Within HSE06, GeAs (P6₃/mmc, hexagonal) is found to have a theoretical minimum direct energy gap of 1.04 eV. Measurements on GeAs (monoclinic layered, C2/m) find a band gap of 0.8 eV (single crystal, 77 K, scanning tunnelling spectroscopy).
Within HSE06, Li₂LuSbS₄ (R-3m, rhombohedral) is found to have a theoretical minimum direct energy gap of 1.89 eV and a crystal density of 4.60 g cm⁻³.
WPoOCl₆ (C2, monoclinic) was studied in HSE06, where its theoretical minimum direct energy gap equals 0.62 eV.
Within HSE06, K₂CuP (Cmcm, orthorhombic) is found to have a theoretical minimum direct energy gap of 1.99 eV.
ZnSb₂ (Pna2₁, orthorhombic) was studied in HSE06, where its theoretical minimum direct energy gap equals 1.38 eV.
PbO (P2₁/m, monoclinic) was studied in HSE06, where its theoretical minimum direct energy gap equals 3.22 eV. As measured, PbO (P4/nmm) has a smallest direct gap of 2.84 eV (300 K, optical absorption).
Within HSE06, Sr2ZnWO6 (I4/m) is found to have a theoretical minimum direct energy gap of 4.80 eV, a crystal density of 6.92 g cm⁻³ and a decomposition energy (negative if stable) of 1 meV/atom.
Within HSE06, (CF₄)(ClF) (Pm, monoclinic) is found to have a theoretical minimum direct energy gap of 4.55 eV.
Within HSE06, CsTlI₄ (I-4, tetragonal) is found to have a theoretical minimum direct energy gap of 2.65 eV.
Lu2TeS2 (Immm) was studied in HSE06, where its theoretical minimum direct energy gap equals 2.87 eV.
Within HSE06, BiI₃ (C2/m, monoclinic) is found to have a theoretical minimum direct energy gap of 2.36 eV. In experiments on BiI3 (R-3), the smallest direct gap is 1.96 eV (single crystal, spectroscopic ellipsometry).
β-K2SO4-type Cs₂SeO₄ was studied in HSE06, where its theoretical minimum direct energy gap equals 6.21 eV.
Cs₂Ba₂SnTe (P2₁/m, monoclinic) was studied in HSE06, where its theoretical minimum direct energy gap equals 0.72 eV.
wurtzite-derived β-CuGaO₂ was studied in HSE06, where its theoretical minimum direct energy gap equals 1.75 eV. In the lab, it shows an optical gap of 1.47 eV (at an unstated temperature, by diffuse reflectance, on a powder).
Within HSE06, ScOBr (Pmmn, orthorhombic) is found to have a theoretical minimum direct energy gap of 4.90 eV.
Within r2SCAN+rVV10, ZnSe6 (C2) is found to have a theoretical minimum direct energy gap of 1.12 eV.